DFT results

r2SCAN predicts that magnesium cadmium zinc oxide (Mg₂CdZnO₄) (space group Cm) has a V/N of 13 A^3/atom.
r2SCAN gives platinum nickel silicide (PtNiSi) (space group P4₂/mmc) a V/N of 14 A^3/atom.
SevenNet-l3i5 (machine-learned potential) gives K2NiF4-type MnSr₂O₄ (under biaxial strain of +1.2% in the (100) plane) (remark: not the ground state) a V/N of 14 A^3/atom. In experiments on unstrained MnSr2O4 (I4/mmm), the volume is 12.80 Å³/atom (diffraction).
GFN1-xTB (tight binding) predicts that VTi₃C₂N₂ (space group P4mm) has a V/N of 9 A^3/atom.
GFN1-xTB (tight binding) predicts that Al₄InPAs₄ (space group R3m) has a V/N of 23 A^3/atom.
EAM (force field) gives TaAu₅ intermetallic (space group C2/m) (pressurized to 3 GPa) (remark: doubtful: it relaxed to a cell whose proportions differ from the given one's by over 8%) a V/N of 17 A^3/atom.
TM gives V (vanadium) (space group Fddd) a V/N of 13 A^3/atom. Experiment gives V (Im-3m) a volume of 13.83 Å³/atom (diffraction).
r2SCAN predicts that In5As4Sb (space group I-4m2) has a V/N of 30 A^3/atom.
PBEsol gives magnesium cadmium mercury telluride (Mg₂Cd₂HgTe₅) (space group R3m) a V/N of 34 A^3/atom.
TM predicts that RuSn (space group Pm-3m) has a V/N of 16 A^3/atom.
HSE06 gives LuSbS (space group I4/mmm) a V/N of 23 A^3/atom.
SG4 gives gallium aluminum phosphide (Ga₃AlP₄) (space group R3m) a V/N of 20 A^3/atom.
PET-OMAD-S+D3(BJ) (machine-learned potential) predicts that magnesium zinc selenide (MgZn₅Se₆) (space group Pmm2) has a V/N of 22 A^3/atom.
r2SCAN gives lanthanum yttrium niobium oxide (LaYNb₂O₈) (space group I4̄) a V/N of 13 A^3/atom.
PBEsol predicts that hexagonal LiO (space group P63/mmc) has a V/N of 8 A^3/atom. In experiments on it, the volume is 8.47 Å³/atom (diffraction).
r2SCAN predicts that barium gallium silicide (BaGa₃Si) (space group I4mm) has a V/N of 22 A^3/atom.